## ErKO$_2$ (R$\bar{3}$m)
DFT-PBEsol results
cell parameter a: 3.422 Å
lattice constant c: 18.38 Å
ρ$_{calc}$: 6.371 g/cc
average distance from each atom to its closest neighbor: 2.399 Å
Er–neighbour distance averaged over the 6 closest atoms: 2.279 Å
measured: a = 3.43, c = 18.58 Å, density 6.25 g/cm³ (α-NaFeO2 type, X-ray density)

## CuIrAl4 (Pmmn), 2 + 2 superlattice
DFT (r2SCAN) results
Cu–neighbour distance averaged over the 8 closest atoms: 2.513 Å

## Cr$_2$V (I4/mmm)
DFT (r2SCAN) results
formation enthalpy: 0.09 eV atom⁻¹

## Al$_2$AsBiH$_2$Rb$_2$ (Pc), (2+2) SL
hybrid DFT (HSE06) results
ρ$_{calc}$: 4.061 g/cc
average distance from each atom to its closest neighbor: 2.181 Å
cell parameter a: 7.016 Å
b: 8.590 Å
lattice constant c: 7.398 Å
angle β between the conventional lattice vectors a and c: 110.4 °